We ran DFT-HSE06 on Ni2AgSn (space group Amm2) and found that its theoretical bandgap energy is 0.00 eV.
We ran GW (G₀W₀@r2SCAN) on monoclinic AgCNS (+3% uniaxial deformation along [100], cell otherwise fixed) and found that its theoretical bandgap energy is 3.89 eV. Experimentally, AgCNS (C2/c) has a band gap of 3.4 eV (powder, nanostructure, diffuse reflectance).
When ordered CuIn0.5Al0.5SSe (space group P1, triclinic) is calculated with DFT-HSE06, the theoretical bandgap energy is 1.80 eV.
We ran DFT-HSE06 on In4Ga2N3As3 (space group P3m1, trigonal) and found that its theoretical bandgap energy is 0.00 eV.
When ordered WPbS2.5Se1.5 (space group P3m1, trigonal) (at a pressure of 1.5 GPa) is calculated with DFT-HSE06, the theoretical bandgap energy is 0.00 eV.
When Cu6SnMoS8 (space group F-43m, cubic) is calculated with DFT-HSE06, the theoretical bandgap energy is 1.67 eV.
When Cd3PbSe4 (space group Pm-3m, cubic) is calculated with MS1, the theoretical bandgap energy is 0.00 eV.
We ran HSEsol on Ba3Sr3Ir3Al2Ga (space group Cm, monoclinic) and found that its theoretical bandgap energy is 0.00 eV.
When ordered AgAl0.5In0.5STe (space group C2, monoclinic) is calculated with DFT-HSE06, the theoretical bandgap energy is 1.64 eV.
When MgCdZn5O7 (space group R3m) (at 10 GPa) is calculated with DFT-r2SCAN, the theoretical bandgap energy is 0.84 eV.
When BeCdHgSe3 (space group P3m1, trigonal) (-1% (0001) biaxial strain) is calculated with AM05 (remark: doubtful: the run may have ended in a false, metastable or unconverged electronic or spin state), the theoretical bandgap energy is 0.00 eV.
We ran DFT-HSE06 on InGa3N2As2 (space group R3m) (at 8 GPa) and found that its theoretical bandgap energy is 0.00 eV.
We ran HSE12 on SrLa2ZrO6 (space group R-3, rhombohedral) and found that its theoretical bandgap energy is 5.90 eV.
We ran DFT-HSE06 on ordered MgYRh2Sn0.5Si1.5 (space group C2/m, monoclinic) (ordering with P-1 symmetry, 46% of pairs unlike) and found that its theoretical bandgap energy is 0.00 eV.
When Ti2Se3 (space group R-3m, rhombohedral) (+2% strain applied along the [11-20] axis) is calculated with DFT-HSE06, the theoretical bandgap energy is 0.00 eV.
When IrRu4Ag (space group P3m1, trigonal) is calculated with HISS, the theoretical bandgap energy is 0.00 eV.